Ru<sub>2</sub>GeSi [P4/mmm, #123]; PBE (remark: doubtful); Fermi velocity averaged over the Fermi surface: 7.765 10⁵ m/s
tetragonal SrZrO<sub>3</sub>, +0.8% strain applied along the [001] axis; rigid-ion Morse (force field); volume per atom: 14.2 Å3/atom [experiment: unstrained SrZrO3 (Pnma): volume = 13.79 Å³/atom (diffraction)]